Calculated properties

Compound	Space group	System	expt.	Functional	Remark	Highest-frequency Γ mode without LO–TO splitting [cm⁻¹]
ordered ZnS0.5Se0.5	P3m1	(0001) in-plane biaxial strain of -0.5%	-	PBEsol	without LO-TO splitting	303
Ba2CaLaSb2	P-4m2	using the Ba2CaScSb2 cell parameters	-	PET-MAD-S 1.6 (machine-learned potential)	without LO-TO splitting	179
aluminium sulphide (Al2S3)	R-3	-	-	PBEsol	without LO-TO splitting	453
H2AlI5	P1	-	-	HSE06+D3	without LO-TO splitting	2196
Cs2SrMnI2Br4	I4/mmm	-	-	PBEsol	without LO-TO splitting	166
2H delafossite silver aluminum oxide	-	under uniaxial strain of +2% in the [0001] direction	unstrained AgAlO2 (3-layer polytype, R-3m): highest zone-centre phonon 711 cm⁻¹ (powder, Raman)	PBEsol+D3(BJ)	without LO-TO splitting	785
HfTa2N	P4/nmm	6 GPa	-	r2SCAN	without LO-TO splitting	576
GaAl5P3As3	Pmm2	-	-	PBEsol	without LO-TO splitting	434
Zn2HgSe3	I212121	-	-	PBEsol	without LO-TO splitting	222
In3AlN3As	Pmm2	-	-	PET-OMat-S (machine-learned potential)	without LO-TO splitting	538
SrAl2SnSi	I4mm	-	-	PBEsol	without LO-TO splitting	307
W2CrSi2C5	P3m1	-	-	PBEsol	without LO-TO splitting	792
NbVO5	Ama2	+2.4% biaxial strain in the (001) plane	-	PBEsol	without LO-TO splitting	1031
In2AlN3	P-3m1	+0.8% biaxial strain in the (0001) plane	-	r2SCAN	without LO-TO splitting	621
BaNi2SbAs	I4mm	-	-	PBEsol	without LO-TO splitting	239
ordered MgSe0.8Te0.2	R3m	-	-	PET-OMat-S (machine-learned potential)	without LO-TO splitting	318
Sc2N	R-3m	-	-	PET-OMat-S (machine-learned potential)	without LO-TO splitting	461
MgZrIrIn	F-43m	(001) in-plane biaxial strain of -1.5%	-	r2SCAN	without LO-TO splitting	300
InGa7Se6S2	P3m1	+1% uniaxial strain along [11-20]	-	MACE-MPA-0+D3(BJ) (machine-learned potential)	without LO-TO splitting	306
Ti6Zn2C	P-62m	-	-	MACE-MPA-0 (machine-learned potential)	without LO-TO splitting	272
CaBa2Br6	R-3m	-	-	rVV10	without LO-TO splitting	168
Zr2TiCu	P4/mmm	-	-	PET-MAD-S 1.6 (machine-learned potential)	doubtful: it relaxed to a cell whose proportions differ from the given one's by over 8%; without LO-TO splitting	210
NiAgIn4	P4/mmm	-	-	SevenNet-0 (machine-learned potential)	without LO-TO splitting	168
YGaO2Te	P4mm	-	-	SevenNet-0 (machine-learned potential)	without LO-TO splitting	439
ordered Cd0.5Mg0.5S	Pmn21	under uniaxial strain of -1.2% in the [001] direction	-	r2SCAN+D3(BJ)-ATM	without LO-TO splitting	359
MgCu2GeSe4	I-42m	under uniaxial strain of +1.5% in the [001] direction	-	PBEsol	without LO-TO splitting	288
In2N	R-3m	using the Sc2N cell parameters	-	r2SCAN+D3(BJ)	without LO-TO splitting	340
AgNCO	P21/m	(001) in-plane biaxial strain of -1%	unstrained AgNCO (P21/m): highest zone-centre phonon 2152 cm⁻¹ (powder, FT-IR absorption)	rVV10	without LO-TO splitting	2162
SrAuIn2Ge	I4mm	+1% uniaxial strain along [110]	-	HSE06	without LO-TO splitting	209
HfPbSe3Te	P3m1	(0001) in-plane biaxial strain of +0.8%	-	rVV10	without LO-TO splitting	178
HfTiMo2Si4	Pm	-	-	PET-MAD-S 1.6 (machine-learned potential)	doubtful: it relaxed to a cell whose proportions differ from the given one's by over 8%; without LO-TO splitting	455
Ta4NbW	C2/m	+0.8% biaxial strain in the (010) plane	-	PBEsol	without LO-TO splitting	206